First-principles data

CuBS2 (I-42d) was studied in r2SCANh, where its calculated VBM–CBM gap equals 2.6 eV. In experiments on it, the band gap is 3.61 eV (powder, UV-Vis diffuse reflectance).
Within DFT (r2SCAN), the (210) surface of rock-salt VH (Fm-3m) is found to have a vacuum work function of 3.7 eV.
Within DFT (r2SCAN), SrAg6Sn2 (P4/mmm) is found to have a mean atomic volume of 22 Å³ per atom.
C4H4I2 (P-1) was studied in r2SCAN+rVV10, where its shear modulus G equals 5 GPa and its Young modulus equals 13 GPa.
Pb16Tm7ScSb8O48 (C2) was studied in r2SCANh (remark: 4f levels left out), where its calculated VBM–CBM gap equals 4.0 eV.
Within hybrid DFT (HSE06), NbO6PmTi (P312) (remark: 4f levels left out) is found to have a calculated VBM–CBM gap of 5.1 eV.
SrNi7Al16O32 (C2) was studied in r2SCAN+U, where its enthalpy of formation equals -2.8 eV per atom.
As2SeS2 (P21/c) was studied in r2SCAN+rVV10, where its ρ_calc equals 4.00 g/cm³, its decomposition energy ΔE_d (compound minus competing phases) equals -8 meV atom⁻¹ and its crystal binding energy relative to isolated atoms equals 3.17 eV per atom.
Within r2SCAN+rVV10, Tb2In3Pb3 (Pmmm) (remark: 4f moments left out) is found to have a net spin moment of 0.0 μB per atom.
Within r2SCAN+rVV10, the (0001) Bi3CuLa5 surface (P6_3/mcm) is found to have a surface energy per unit area of 0.9 J/m².
Within r2SCAN+rVV10, the (001) surface of K2Zn5As4 (Cmcm) is found to have a surface energy per unit area of 0.6 J/m².
Within DFT (r2SCAN), the (110) AgCoZr4 surface (P4/mmm) is found to have a vacuum work function of 3.7 eV.
Within DFT (r2SCAN), ordered Ge0.5Si0.5O2 (I-4) is found to have an optical dielectric constant calculated with r2SCAN of 2.39.
Within DFT (r2SCAN), the (101) surface of RuIn2 (P4/mmm) is found to have a surface energy per unit area of 1.2 J/m².
Within DFT (r2SCAN), Al2Ni3Ti (P-3m1) is found to have a ρ_calc of 6.28 g/cm³, a decomposition energy ΔE_d (compound minus competing phases) of 11 meV atom⁻¹, a crystal binding energy relative to isolated atoms of 4.94 eV per atom and a density of states at the Fermi level of 0.55 per eV per atom.
Ca7ZnGe16O40 (Cm) was studied in r2SCANh, where its calculated energy gap including spin-orbit interaction equals 4.56 eV, its ρ_calc equals 5.23 g/cm³ and its decomposition energy ΔE_d (compound minus competing phases) equals 13 meV atom⁻¹.